VTi2B6 in P6/mmm, no. 191
functional: DFT-r2SCAN
bulk modulus: 271 GPa

AuCrS2 in R-3m
functional: DFT-r2SCAN
bulk modulus: 88 GPa

Zn11CuHf in C2/m, no. 12
functional: DFT-r2SCAN
bulk modulus: 113 GPa

SrLa4Se5 in I4/mmm
functional: r2SCAN+rVV10
bulk modulus: 69 GPa

RhCr3P4 in Pm, no. 6
functional: DFT-r2SCAN
bulk modulus: 111 GPa

Bi2YO4Cl in P4/mmm, no. 123
functional: DFT-r2SCAN
bulk modulus: 77 GPa

melilite-type MgEu2Si2O7
functional: DFT-r2SCAN
bulk modulus: 96 GPa

Sn2CoMg in Cmcm, no. 63
functional: DFT-r2SCAN
bulk modulus: 88 GPa

Ga4RhSrGe2 in P4/mmm, no. 123
functional: DFT-r2SCAN
bulk modulus: 80 GPa

SnZnBaSb2 in Cmc2_1, no. 36
functional: r2SCAN+rVV10
bulk modulus: 37 GPa

Bi2SmO4Br in P4/mmm, no. 123
functional: DFT-r2SCAN
bulk modulus: 72 GPa

LiCa2IO6 in P21/c
functional: DFT-r2SCAN
bulk modulus: 92 GPa

Zn2PtCaSi in Imm2, no. 44
functional: DFT-r2SCAN
bulk modulus: 93 GPa

Ga2AuPdSr in P4/nmm, no. 129
functional: DFT-r2SCAN
bulk modulus: 83 GPa

Pd7InSb2 in I4/mmm
functional: DFT-r2SCAN
bulk modulus: 141 GPa

SnAlSe2 in I4/mcm, no. 140
functional: r2SCAN+rVV10
bulk modulus: 40 GPa

Al2Co2Fe2TiHf in P-4m2, no. 115
functional: DFT-r2SCAN
bulk modulus: 199 GPa

B35 iron monogermanide
functional: DFT-r2SCAN
bulk modulus: 116 GPa
measured: bulk modulus = 135 GPa (hexagonal kagome parent cell, single crystal, high-pressure single-crystal XRD)

Zn5Rh2Y4 in P2/m, no. 10
functional: DFT-r2SCAN
bulk modulus: 71 GPa

Ni5CuAl6 in Cmmm
functional: DFT-r2SCAN
bulk modulus: 170 GPa

Rh5In4Ga in P4/mmm
functional: DFT-r2SCAN
bulk modulus: 178 GPa

Ca2Sb2S5 in P2_1/c, no. 14
functional: r2SCAN+rVV10
bulk modulus: 38 GPa

DyCsS2 in P6_3/mmc, no. 194
functional: r2SCAN+rVV10
bulk modulus: 48 GPa

Ba3CuRu2O9 in C2/m
functional: DFT-r2SCAN
bulk modulus: 142 GPa

Bi4ScY2Ca in P2/m, no. 10
functional: r2SCAN+rVV10
bulk modulus: 54 GPa

RuK3O3 in Cmcm, no. 63
functional: DFT-r2SCAN
bulk modulus: 35 GPa

Sn2GaIn9 in Pmmm, no. 47
functional: DFT-r2SCAN
bulk modulus: 44 GPa

AlSrH5 in Pbcm, no. 57
functional: DFT-r2SCAN
bulk modulus: 45 GPa

C24H23BrO3 in P1, no. 1
functional: r2SCAN+rVV10
bulk modulus: 12 GPa

Sn2ZnAgBa2 in P-6m2, no. 187
functional: DFT-r2SCAN
bulk modulus: 40 GPa

Zn3AuBa4 in Pmm2, no. 25
functional: DFT-r2SCAN
bulk modulus: 24 GPa

IrRh2Co2Ca2B4 in Fmmm, no. 69
functional: DFT-r2SCAN
bulk modulus: 184 GPa